DFT results

Rh₄Co₆NiRu in P1̄, #2; DFT (PBEsol); formation energy: 0.09 eV/atom
MgCu₅S₅Se in P3m1, #156, biaxially strained by -1.5% in the (0001) plane; DFT (PBEsol); average DOS within approximately ±0.4 eV of the Fermi level: 0.647 states/eV per atom; ΔE vs. the undeformed cell: 2.832 meV/atom; average in-plane stress (σxx + σyy)/2 (tensile > 0): -1.665 GPa
rock-salt RbF, uniaxial [110] strain of +2%; PET-OMat-S+D3(BJ) (machine-learned potential); cell volume per atom: 22.9 Å³ per atom [measured: unstrained RbF (Fm-3m): volume 22.43 Å³/atom (diffraction)]
Ag₄Au₄Al in Cm, #8, biaxially strained by +1% in the (001) plane; r2SCAN meta-GGA; average DOS within approximately ±0.2 eV of the Fermi level: 0.275 states/eV per atom; ΔE vs. the undeformed cell: 0.968 meV/atom; average in-plane stress (σxx + σyy)/2 (tensile > 0): 0.857 GPa